1. TaNbO$_5$ [Pm], +2% uniaxial strain along [001]: DFT-PBE calculated lowest direct band-gap energy E$_{dir}$ 2.414 eV
2. BaZnOSe [Pm], +3% biaxial strain in the (001) plane, other dimensions held: HSE03 calculated lowest direct band-gap energy E$_{dir}$ 1.871 eV
3. BaSrTi2O6 [Fm-3m]: DFT-r2SCAN calculated lowest direct band-gap energy E$_{dir}$ 2.117 eV; vs observed: BaSrTi2O6 (alloy, Pm-3m): smallest direct gap 3.96 eV (film, optical transmittance)
4. ordered In$_{0.5}$Al$_{0.5}$Sb [R3m], at 8 GPa: DFT-PBEsol calculated lowest direct band-gap energy E$_{dir}$ 1.052 eV
5. LiNbS$_3$ [R3c]: DFT-r2SCAN calculated lowest direct band-gap energy E$_{dir}$ 1.281 eV
6. TiSi$_2$GeO$_8$ [P$\bar{1}$], on the lattice of SnSi2GeO8: DFT (LDA) calculated lowest direct band-gap energy E$_{dir}$ 1.474 eV
7. BaCd$_2$P$_2$ [P$\bar{3}$m1], +1% biaxial strain in the (11-20) plane, other dimensions held: PBE0 calculated lowest direct band-gap energy E$_{dir}$ 1.803 eV; vs observed: unstrained BaCd2P2 (P-3m1): band gap 1.46 eV (powder, photoluminescence)
8. germanium telluride, freestanding sheet: DFT-HSE06 calculated lowest direct band-gap energy E$_{dir}$ 1.117 eV
9. TiSn$_3$S$_8$ [R$\bar{3}$m], +2% uniaxial strain along [11-20]: DFT-r2SCAN calculated lowest direct band-gap energy E$_{dir}$ 0.760 eV
10. 2H-LiNbS2 [P63/mmc], at 4 GPa: HSE06@PBE calculated lowest direct band-gap energy E$_{dir}$ 2.052 eV
11. Zr$_3$TiO$_6$Te$_2$ [Pm]: DFT-PBE (remark: doubtful: the gap is so narrow that the bands may be crossed or inverted) calculated lowest direct band-gap energy E$_{dir}$ 0.258 eV
12. NaMgAs [P4/nmm], -0.5% uniaxial strain along [100]: GW (G0W0 from PBE) calculated lowest direct band-gap energy E$_{dir}$ 1.859 eV
13. NaLiTe [Pnma]: HSE06@PBE calculated lowest direct band-gap energy E$_{dir}$ 3.213 eV
14. ordered Sn$_{0.2}$Si$_{0.8}$C [P3m1]: HSE06@PBE calculated lowest direct band-gap energy E$_{dir}$ 3.518 eV
15. InGa4AlN6 [Cm], +1% uniaxial strain along [100]: DFT (LDA) calculated lowest direct band-gap energy E$_{dir}$ 1.668 eV
16. W3MoS7Se [P3m1], +2% biaxial strain in the (0001) plane: PBE+D3(BJ) calculated lowest direct band-gap energy E$_{dir}$ 0.797 eV